DFT results

When HfMoN₂ (space group P312) is calculated with PET-OMat-S (machine-learned potential), the ΔHf is -0.96 eV/atom. We ran r2SCAN+SOC on L12 Pt₃Ag (space group Pm3̄m) (remark: doubtful) and found that its mean Fermi velocity ⟨vF⟩ is 3.592 10⁵ m/s. When Hf₂Ta₂CN₂ (space group Imm2) is calculated with PBEsol, the mean density of states in a window of roughly ±0.2 eV centred on EF is 0.364 states/eV per atom, the Hill shear modulus is 149.3 GPa, the E_VRH is 377.4 GPa, the ν_VRH is 0.264, the longitudinal wave velocity of the polycrystalline aggregate is 5.686 km s⁻¹ and the S-wave velocity of the polycrystalline material is 3.222 km s⁻¹. When Rb4Br3I (space group Cmmm) is calculated with DD-PBE0, the theoretical bandgap energy is 6.75 eV. When Ti₂VNi (space group P4/mmm) is calculated with LDA, the mean density of states in a window of roughly ±0.2 eV centred on EF is 1.106 states/eV per atom and the mean Fermi velocity ⟨vF⟩ is 3.027 10⁵ m/s. When LaCuSe₂ (space group R3̄m) is calculated with r²SCAN, the cell volume per atom is 33.5 Å3/atom. In experiments on LaCuSe2 (P21/c), the volume is 23.06 Å³/atom (diffraction). We ran r²SCAN on Ti₃Mo₂WGe₂Si (space group Amm2) and found that its mean density of states in a window of roughly ±0.4 eV centred on EF is 0.715 states/eV per atom, its highest Γ-point phonon frequency of the simulation cell is 458.3 cm⁻¹ and its E_mix (ref. Ti₃Mo₃Ge₂Si and Ti₃W₃Ge₂Si, both P6̄2m) is -1.211 meV atom⁻¹. When TaSb₄ (space group C2/c) is calculated with HSE06, the cell volume per atom is 27.7 Å3/atom. When ordered MgSiAs₀.₅P₁.₅ (space group C2) is calculated with SCAN+rVV10 (remark: doubtful: it includes the strain energy of another functional's geometry), the ΔHf is -0.48 eV/atom. When In₂Ga₂Al₃As₇ (space group R3m) is calculated with PET-OMat-S (machine-learned potential), the cell volume per atom is 25.3 Å3/atom. We ran r2SCAN+rVV10 on ordered Mg₀.₅Cd₀.₅SiP₂ (space group I4̄) and found that its theoretical bandgap energy is 1.68 eV. We ran PBEsol on BaMn₂Sb₂ (space group I4/mmm) (ε_[100] = +1%, uniaxial) (remark: not the ground state) and found that its mean density of states in a window of roughly ±0.2 eV centred on EF is 0.874 states/eV per atom, its spin polarisation near the Fermi level is -41.78 %, its largest local spin magnetic moment μ_spin is 3.463 μ_B, its E(ε) − E(0) is 0.420 meV atom⁻¹ and its axial stress under uniaxial loading (tensile positive) is 0.535 GPa. Experiment gives unstrained BaMn2Sb2 (tetragonal ThCr2Si2-type, I4/mmm) an ordered moment of 3.83 μB (single crystal, for Mn, 6 K, single-crystal neutron diffraction). When ordered Mg₀.₂₅Hg₀.₇₅O (space group Pmmm) is calculated with MACE-MPA-0 (machine-learned potential) (remark: doubtful: it relaxed to a cell whose proportions differ from the given one's by over 8%), the cell volume per atom is 14.6 Å3/atom. We ran HSE06 on Ti₃Cu (space group P4/mmm) and found that its ΔHf is -0.03 eV/atom. When ordered BeZnSe₀.₅S₁.₅ (space group C2) is calculated with PET-OMAD-S (machine-learned potential), the cell volume per atom is 17.2 Å3/atom. When Nb₆ReAl (space group Pm3̄) is calculated with PET-MAD-S 1.6 (machine-learned potential), the longitudinal wave velocity of the polycrystalline aggregate is 4.656 km s⁻¹, the S-wave velocity of the polycrystalline material is 2.047 km s⁻¹ and the Debye temperature (elastic) is 265.4 K.